DFT results

Mg₂Zn₄Se₅Te (space group Cm) | PET-OMAD-S (machine-learned potential) | formation energy: -0.78 eV per atom
V5Cr4 (space group I4/mmm) | SCAN (remark: doubtful: it includes the strain energy of another functional's geometry) | formation energy: -0.08 eV per atom
Ti₃Ru₂Pt (space group P4/mmm) | PBEsol | formation energy: -0.73 eV per atom
Ag₃Ge (space group Pm3̄m) | r²SCAN | formation energy: 0.15 eV per atom
Mg₂Nb₂O₇ (space group C2/m) | LDA (remark: doubtful: it includes the strain energy of another functional's geometry) | formation energy: -3.05 eV per atom
Sn₃HfO₈ (space group C222) | SevenNet-l3i5+D3(BJ) (machine-learned potential) | formation energy: -2.13 eV per atom
CsCl-type lanthanum monoantimonide (space group Pm3̄m) | MACE-MPA-0 (machine-learned potential) | formation energy: -1.03 eV per atom [experiment: LaSb (Fm-3m): formation enthalpy -261.1 kJ/mol (300 K, direct-reaction isoperibol calorimetry)]
Zr₅NbSi₄ (space group P4/m) | r²SCAN | formation energy: -0.92 eV per atom
TiRuRhTl (space group F-43m) | RPA@r2SCAN | formation energy: -0.33 eV per atom
sodium tin tribromide (NaSnBr₃) (space group P1) | LDA (remark: doubtful: it includes the strain energy of another functional's geometry) | formation energy: -1.41 eV per atom
ZrMn6GaSi5 (space group P-6m2) | HSE06 (remark: doubtful) | formation energy: -0.14 eV per atom
α-TiAu | MS2 (remark: doubtful: it includes the strain energy of another functional's geometry) | formation energy: -0.48 eV per atom
IrPt (space group I41/amd) | PET-OMAD-S (machine-learned potential) | formation energy: 0.05 eV per atom
ScNi₄Zn (space group F4̄3m) | r²SCAN | formation energy: -0.39 eV per atom
Cu₂HgSiSeTe₃ (space group Cm) | TM (remark: doubtful: it includes the strain energy of another functional's geometry) | formation energy: -0.06 eV per atom
Y4Rh3Pt (space group P4/mmm) | PET-MAD-S 1.6 (machine-learned potential) | formation energy: -1.01 eV per atom
SnCdSSe (space group P2/m) | HSE06 (remark: doubtful: it includes the strain energy of another functional's geometry) | formation energy: -0.46 eV per atom
Hg₄Te₂SSe (space group Cm) | PBEsol | formation energy: -0.14 eV per atom
CsRbRhCl₄Br₂ (space group I4̄m2) | PET-OMat-S (machine-learned potential) | formation energy: -1.32 eV per atom
NiCu₃Al (space group I4mm) | WC (remark: doubtful: it includes the strain energy of another functional's geometry) | formation energy: -0.11 eV per atom
Ti₅C₄N (space group Immm) | revTPSS (remark: doubtful: it includes the strain energy of another functional's geometry) | formation energy: -1.19 eV per atom
FeCo₂Al₃ (space group I4/mmm), I4/mmm order with 56% unlike pairs | MACE-MPA-0 (machine-learned potential) | formation energy: -0.52 eV per atom
Ti2NbVO8 (space group Pmmm) | PBEsol | formation energy: -2.79 eV per atom
HgCu8 (space group I4/mmm) | SevenNet-l3i5 (machine-learned potential) | formation energy: 0.08 eV per atom
ReMoS2Se2 (space group R3m) | rev-vdW-DF2 | formation energy: -0.56 eV per atom
InSb4Se7 (space group P-3m1) | rev-vdW-DF2 | formation energy: -0.29 eV per atom
Fe₃Co₃Ni₂ (space group Immm) | AM05 (remark: doubtful: it includes the strain energy of another functional's geometry) | formation energy: 0.00 eV per atom
YAuZn₂Ge (space group I4mm) | PBEsol | formation energy: -0.57 eV per atom
OsCoSn₄ (space group I422) | HSE06 (remark: doubtful: it includes the strain energy of another functional's geometry) | formation energy: 0.09 eV per atom
BaSr₂ZnSb₂O (space group I4mm) | r²SCAN | formation energy: -1.28 eV per atom
LaTlInBiSe₄ (space group P2/m) | TM | formation energy: -0.88 eV per atom
Mo2CrRuN4 (space group P-3m1), P-3m1 order with 9% unlike pairs | r2SCAN+rVV10 | formation energy: -0.22 eV per atom